Computed values

crystal & space group & theory & cell volume per atom [Å^3/atom] & measured \\
\hline
Li2B4O7 & I41cd & DFT (r2SCAN) & 9.0 & volume = 8.89 Å³/atom (diffraction) \\
hexagonal Li3P & P63/mmc & DFT (r2SCAN) & 14.6 & volume = 14.63 Å³/atom (167 K, diffraction) \\
La2MgO4 & I4/mmm & DFT (r2SCAN) & 13.6 & - \\
BaCa6O(AsO4)4 & R-3m & DFT (r2SCAN) & 14.1 & - \\